Simulation summary

## CsBiF4 (P21)
rev-vdW-DF2 results
magnetic moment: 0.0 μB/atom

## α-GeTe, no spin
r²SCAN+rVV10 results
theoretical least direct gap: 0.72 eV

## GaH2Br5 (P1)
r²SCAN+D4 results
density: 3.52 g/cm³
energy above competing phases: 13 meV/atom

## Ca4C3H4 (C2/m)
r²SCAN+rVV10 results
magnetic moment: 0.0 μB/atom

## HgCd2 (I4/mmm)
r²SCAN+rVV10, for the best-conducting or the mean polarisation results
energy of the lowest plasmon for the best-conducting or the mean polarisation: 7.42 eV

## KPF6 (R-3)
r²SCAN results
electronic permittivity: 1.92

## Li4H3 (P-3m1)
rev-vdW-DF2 results
density: 0.76 g/cm³
energy above competing phases: 54 meV/atom
states at Fermi level: 0.06 per eV per atom

## CsCl-type ScMg
PBEsol, harmonic results
lowest optical phonon at Γ (negative if imaginary) by PBEsol: 265 cm⁻¹
highest phonon at Γ without the LO shift by PBEsol: 265 cm⁻¹
lowest phonon among the waves that double the cell (negative if imaginary) by PBEsol: 68 cm⁻¹
frequency of the most imaginary phonon by PBEsol (negative, or 0 if there is none): 0 cm⁻¹
top of the phonon spectrum by PBEsol: 265 cm⁻¹
mean phonon frequency by PBEsol: 179 cm⁻¹

## Cs2HfOSe2 (Cmcm)
r²SCAN+rVV10 results
theoretical least direct gap: 2.51 eV

## YCuSn (P63mc)
r²SCAN results
phonon-limited resistivity at 300 K along the best direction in r2SCAN: 19.54 μΩ cm
ratio of the highest to the lowest resistivity by direction in r2SCAN: 3.01
phonon-limited resistivity at 77 K by Ziman's formula in r2SCAN: 4.24 μΩ cm
rise of the phonon-limited resistivity with temperature at 300 K in r2SCAN: 0.36 % per K
Drude lifetime of the electrons at 300 K in r2SCAN: 52.2 fs
plasma energy in r2SCAN: 1.93 eV

## TaWB3 (Cmcm)
r²SCAN results
density: 13.73 g/cm³
energy above competing phases: 30 meV/atom
cohesive energy: 7.47 eV/atom
states at Fermi level: 0.27 per eV per atom

## LiScSe2 (P3m1)
r²SCAN+rVV10 results
static dielectric constant: 14

## AuCl (Cmme)
r²SCAN results
density: 7.33 g/cm³
energy above competing phases: 10 meV/atom
cohesive energy: 2.67 eV/atom
measured: AuCl (I41/amd): cohesive energy 129.2 kcal/mol (298 K); AuCl (orthorhombic): density 7.6 g/cm³ (298 K)

## NaAlF4 (C2)
r²SCAN results
static dielectric constant: 5

## Mn2O3 (R-3)
HSE06 results
theoretical band gap: 2.5 eV
measured: Mn2O3 (ζ, perovskite, P-1): band gap 0.45 eV (direct)

## 1T-CaI2
r²SCAN results
density: 3.81 g/cm³
energy above competing phases: -728 meV/atom
cohesive energy: 3.40 eV/atom
measured: density 4 g/cm³ (hexagonal), cohesive energy 3.18 eV per atom (heats of formation)

## RbKPtBi2 (Cmcm)
r²SCAN+rVV10 results
magnetic moment: 0.0 μB/atom

## NaInO2 (R-3m)
r²SCAN results
volume: 12 Å³/atom

## Y2S3 (R-3c), no spin
r²SCAN+rVV10 results
volume: 25 Å³/atom
measured: Y2S3 (P21/m): volume 23.57 Å³/atom (293 K, diffraction)

## Pd2Pt (Immm)
PBEsol results
magnetic moment: 0.0 μB/atom

## BaS2 (C2/c)
HSE06 results
magnetic moment: 0.0 μB/atom

## NaTa2Nb2O6 (P4/mmm)
r²SCAN+rVV10 results
magnetic moment: 0.0 μB/atom

## LiHo2In (Fm-3m)
PET-OMat, Reuss's bound at 300 K (on a structure that the potential relaxed and DFT didn't) results
Reuss bulk modulus at 300 K by a learned potential: 46 GPa

## Sc3ZrN4 (Pm-3m)
r²SCAN results
resistivity at 300 K: 12 μΩ cm

## BaYNi4P4 (P4/mmm)
r²SCAN results
density: 6.02 g/cm³
energy above competing phases: 21 meV/atom
cohesive energy: 4.82 eV/atom
states at Fermi level: 0.52 per eV per atom

## Cs2NaAlCl6 (Fm-3m)
LDA results
reflectance at 58.4 nm by TDDFT: 11.0 %
reflectance at 30.4 nm by TDDFT: 0.34 %
depth of absorption at 58.4 nm by TDDFT: 11.4 nm
depth of absorption at 30.4 nm by TDDFT: 117.1 nm
depth of absorption at 30.4 nm over that at 58.4 nm: 10.2

## GaSeBr (Pnma)
HSE06+D3 results
volume: 27 Å³/atom

## Mo2RuB2 (Immm)
time-dependent LDA results
main peak of electron energy loss by TDDFT: 26.7 eV

## Na4Al3Si3O12Cl (P-43n)
r²SCAN results
lattice thermal conductivity in its best direction at 300 K by the Boltzmann equation in r2SCAN: 4.64 W/(m K)
free path beyond which half of the heat is carried at 300 K by the Boltzmann equation in r2SCAN: 92.4 nm
mean lattice thermal conductivity with one isotope of each element at 300 K by the Boltzmann equation in r2SCAN: 4.65 W/(m K)
share of the heat-carrying phonons' scattering that is by four-phonon collisions at 300 K by the Boltzmann equation in r2SCAN: 13 %

## LiIr3CuZn (P-6)
PBEsol results
phonon-limited resistivity at 300 K along the best direction: 17.78 μΩ cm
ratio of the highest to the lowest resistivity by direction: 3.49
phonon-limited resistivity at 77 K by Ziman's formula: 4.03 μΩ cm
rise of the phonon-limited resistivity with temperature at 300 K: 0.36 % per K
Drude lifetime of the electrons at 300 K: 7.2 fs
plasma energy in PBEsol: 5.40 eV

## WTeSe (Pnma)
r²SCAN results
formation energy: -0.3 eV/atom

## VTe4I (P-1)
r²SCAN+D4 results
formation energy: -0.2 eV/atom